Simulation summary

NiCu4 (space group I4/m), +1.2% biaxial strain in the (001) plane
functional: HSE03
volume per atom: 12 Å^3/atom

HfIr (space group P4/mmm)
functional: vdW-DF3-opt1
volume per atom: 17 Å^3/atom

NiAgO2 (space group P2/m)
functional: PET-OMAD-S (machine-learned potential)
volume per atom: 11 Å^3/atom
expt.: NiAgO2 (R-3m): volume = 11.45 Å³/atom (diffraction)

YCuSTe (space group R-3m)
functional: hybrid DFT (HSE06)
volume per atom: 24 Å^3/atom

NaZnAsO4 (space group I-4), -1% uniaxial strain along [100]
functional: DFT (r2SCAN)
volume per atom: 14 Å^3/atom

cubic double perovskite Sr2AlTaO6
functional: SevenNet-0+D3(BJ) (machine-learned potential)
volume per atom: 12 Å^3/atom

Sr4Ir4CdInSi2 (space group I4mm)
functional: hybrid DFT (HSE06)
volume per atom: 25 Å^3/atom

HfPt3S8 (space group P-3m1), under biaxial strain of -1.5% in the (0001) plane
functional: HSE06+D3(BJ)
volume per atom: 18 Å^3/atom

CaCu2AgZn2 (space group P-3m1)
functional: DFT (r2SCAN)
volume per atom: 17 Å^3/atom

fluorite-type SrCl2 (space group Fm-3m), under biaxial strain of -1.5% in the (001) plane
functional: DFT (PBEsol)
volume per atom: 27 Å^3/atom
expt.: unstrained SrCl2 (Fm-3m): volume = 28.23 Å³/atom (diffraction)

Mg2Sc2Ir4B (space group I4/mmm)
functional: r2SCAN+SOC
volume per atom: 15 Å^3/atom

Ge4C (space group R3m), +1% biaxial strain in the (0001) plane
functional: HSE12
volume per atom: 19 Å^3/atom

CaHfN2 (space group R-3m)
functional: SOGGA
volume per atom: 13 Å^3/atom

TaNi2Ga (space group P4/mmm)
functional: vdW-DF-C09
volume per atom: 13 Å^3/atom
expt.: TaNi2Ga (Fm-3m): volume = 13.05 Å³/atom (diffraction)

ordered Mg0.5Cd0.5Sc (space group P4/mmm)
functional: LAK
volume per atom: 23 Å^3/atom

ZrHfCN (space group I-4m2)
functional: HISS
volume per atom: 12 Å^3/atom

Cu3Au-type Pd3Sn
functional: DFT (PBEsol)
volume per atom: 16 Å^3/atom
expt.: volume = 15.71 Å³/atom (diffraction)

ordered Cd0.6Hg0.4Se (space group I-4m2), +1% [100] uniaxial strain
functional: Stillinger-Weber (force field)
volume per atom: 28 Å^3/atom

BaW2Se6 (space group C2/m)
functional: PET-MAD-S 1.6 (machine-learned potential)
volume per atom: 29 Å^3/atom

SrSnF6 (space group P312)
functional: DFT (PBEsol)
volume per atom: 17 Å^3/atom

BiMoN3 (space group Cmcm)
functional: DFT (r2SCAN)
volume per atom: 15 Å^3/atom

HfZr3W4N4 (space group I4mm)
functional: DFT (PBEsol)
volume per atom: 13 Å^3/atom

CaMg2N2 (space group P-3m1)
functional: BLYP
volume per atom: 14 Å^3/atom

AgNCO (space group P21/m)
functional: DFT-LDA
volume per atom: 13 Å^3/atom
expt.: volume = 14.89 Å³/atom (diffraction)